YAgSe2 in P212121, (001) surface, 20.4 Å film by HSE → computed energy band gap 2.13 eV
CsGdTe₄ in No. 125, (100) surface plane, 6.8 Å thick layer by GGA-PBEsol → VBM depth below vacuum 4.70 eV
Ga₃AlN₂As₂ in No. 156, Te_As (next to 4 Ga), 25% Te doping by GGA-PBEsol → DOS near EF (about ±0.4 eV) 0.214 states/eV per atom
TaVIr₂Ge₂ in No. 6, neutral v_Ir (site 6 of 8), 48-atom cell, μi = μi(pure element) by GGA-PBEsol → E_form 3.57 eV
SrMgZn₂Ge₂ in No. 164, neutral Mg_Ge, supercell size: 24 atoms by SOGGA → DOS near EF (about ±0.4 eV) 0.272 states/eV per atom
Mg₃Ir₂ZnSi₂ in No. 156, Cu_Mg (next to 4 Ir, 4 Mg and 3 Si), 1 out of 12 by PET-OMat-S (machine-learned potential) → substitution energy E_sub 0.42 eV
Y₂MnIr₄Si₃ in No. 115, neutral V_Y, supercell size: 30 atoms by r²SCAN (remark: not the ground state) → DOS near EF (about ±0.4 eV) 0.438 states/eV per atom, spin polarization near EF -2.16 %, cell spin magnetic moment 11.66 μ_B, maximum local spin moment 3.721 μ_B
Ti₂Ga in No. 63, Hf_Ti (next to 4 Ga and 8 Ti), 1 out of 24 by optPBE-vdW → DOS near EF (about ±0.4 eV) 1.097 states/eV per atom
ZrSe₂I₂, Te_Se (site 1 of 2) in a sheet, 1 out of 12 by r²SCAN (remark: doubtful) → VBM depth below vacuum 6.04 eV
antifluorite lithium oxide, Sn_Li, 3.12% Sn doping by HSE → computed largest Eg near the Fermi energy 2.504 eV, computed E_gap (HOMO-LUMO) 0.000 eV, cell spin magnetic moment 1 μ_B, maximum local spin moment 0.234 μ_B; vs experimental value: undoped Li2O (Fm-3m): band gap 8.0 eV
BaCa₂MgSe₄ in No. 63, I_Se (next to 2 Mg), 12.5% I doping by MS1 → cell spin magnetic moment 0.966 μ_B, maximum local spin moment 0.065 μ_B
MoW3 in Fm-3m by r²SCAN → crystal density 16.97 g cm⁻³, mean NN distance 2.740 Å, a 6.328 Å, mean bond length at the Mo site for 8-fold coordination 2.740 Å, mean bond length at the W site for 8-fold coordination 2.740 Å
potassium permanganate in No. 62, (001) surface plane, 11.1 Å thick layer by LDA+U → VBM depth below vacuum 7.66 eV
Fe₁₂CoGe₃ in No. 221 by r²SCAN → DOS near EF (about ±0.4 eV) 0.678 states/eV per atom, spin polarization near EF -46.65 %, maximum local spin moment 2.833 μ_B
MoRu7 in P-6m2, (11-20) surface, 6.8 Å film by HSE → DOS near EF (about ±0.2 eV) 0.933 states/eV per atom
Pt₂GeSi₂ in No. 11 by rev-vdW-DF2 → DOS near EF (about ±0.2 eV) 0.315 states/eV per atom